Computed values

| formula | space group | system | experimental value | theory | remark | calculated direct band gap [eV] |
|---|---|---|---|---|---|---|
| ordered Ga$_{0.5}$Al$_{0.5}$N | P3m1, trigonal | on the lattice of InAlN2 | - | PBE0 | - | 3.522 |
| B4P2AsSb | Pmm2 | - | - | PBEsol | - | 0.726 |
| NaLiClBr | R3m | at 1 GPa | - | GW (G0W0@PBE) | - | 7.110 |
| Sr$_{2}$PbHfO$_{6}$ (strontium lead hafnium oxide) | Fm-3m, cubic | - | - | PBEsol | - | 2.655 |
| calcite-type AlBO3 | R-3c | - | - | HSE06@PBE | - | 8.028 |
| Y$_{2}$SSe$_{2}$ | P-6m2, hexagonal | -1% biaxial strain in the (0001) plane | - | GW (G0W0@PBE) | - | 2.879 |
| SnSiO$_{3}$ | R-3, rhombohedral | - | - | PBEsol | - | 3.022 |
| ordered In$_{0.5}$Ga$_{0.5}$AlO$_{3}$ | Cm, monoclinic | +1% biaxial strain in the (001) plane | - | LDA | - | 1.777 |
| ordered Sn$_{0.75}$Si$_{0.25}$O$_{2}$ | P2/m, monoclinic | at 10 GPa | - | r2SCAN | - | 2.719 |
| trigonal Te | P3$_{1}$21, trigonal | -1.5% uniaxial strain along [11-20] | unstrained Te (P3121): band gap = 0.33 eV (bulk) | LDA | doubtful: the gap is so narrow that the bands may be crossed or inverted | 0.026 |
| Nb2O5 | Cmmm | - | Nb2O5 (orthorhombic, Pbam): band gap = 3.5 eV | HSE06@PBE | - | 4.065 |
| Ge$_{2}$N$_{2}$O | Cmc2$_{1}$, orthorhombic | - | - | revPBE | - | 2.808 |
| Mg$_{3}$PAs | Cmme, orthorhombic | - | - | PBEsol | - | 0.681 |
| YScN$_{2}$ (yttrium scandium nitride) | P4/mmm, tetragonal | - | - | PBE0 | - | 1.711 |
| MgZn3O4 | P3m1 | -1.2% biaxial strain in the (0001) plane | Mg0.25Zn0.75O (alloy, wurtzite, P63mc): band gap = 3.8 eV (film, 300 K, optical absorption) | PBEsol | - | 1.048 |
| ordered Hf$_{0.5}$Zr$_{0.25}$Ti$_{0.25}$O$_{2}$ | P-4m2, tetragonal | +1.6% biaxial strain in the (001) plane | - | PBE0 | - | 4.754 |
| InGaAl4N6 | P3m1 | +0.75% biaxial strain in the (0001) plane | - | HSE06@PBE | - | 2.655 |
| YBr3 | C2/m | on the lattice of YCl3 | - | r²SCAN+rVV10 | - | 3.615 |
| ordered Sn$_{0.5}$Ge$_{0.5}$Se | - | 2D sheet | - | HSE06 | - | 1.652 |
| ordered Sc$_{0.6}$Al$_{0.2}$Ga$_{0.2}$N | Imm2, orthorhombic | - | - | HSE06 | - | 2.206 |
| ordered Cd$_{0.5}$Zn$_{0.5}$S | P3m1, trigonal | - | - | HSE06@PBE | - | 2.313 |
| ordered Hf$_{0.5}$Ti$_{0.5}$Se$_{2}$ | P2$_{1}$/m, monoclinic | - | - | LDA | - | 0.233 |
| ordered Al$_{0.5}$In$_{0.5}$CuO$_{2}$ | P-3m1, trigonal | - | - | PBEsol | - | 1.292 |
| ThTe$_{2}$I$_{2}$ | - | 2D sheet | - | r²SCAN+D3(BJ) | - | 1.791 |
| MgCdHg2S4 | Pmm2 | - | - | PBEsol | - | 0.802 |
| BiInSe$_{2}$Te | - | 2D sheet, +1% biaxial strain in its plane | - | PBE0@PBE | - | 2.380 |
| Mo3WSe8 | Pmm2 | +0.75% biaxial strain in the (010) plane | - | r²SCAN+rVV10 | - | 1.219 |
| ordered BiSbSe$_{1.5}$Te$_{1.5}$ | Cm, monoclinic | - | - | HSE06@PBE | - | 0.449 |
| SrMg$_{2}$N$_{2}$ (strontium magnesium nitride) | P-3m1, trigonal | -3.6% biaxial strain in the (0001) plane | - | GW (G0W0@PBE) | - | 2.643 |
| ZrSi$_{3}$Ge$_{4}$ | P3m1, trigonal | - | - | HSE06 | - | 0.980 |
| Li$_{3}$As (lithium arsenide) | P6/mmm, hexagonal | - | - | PBE | - | 1.209 |
| cubic perovskite CaHfO$_{3}$ | - | - | - | GW (G0W0@PBE) | - | 5.466 |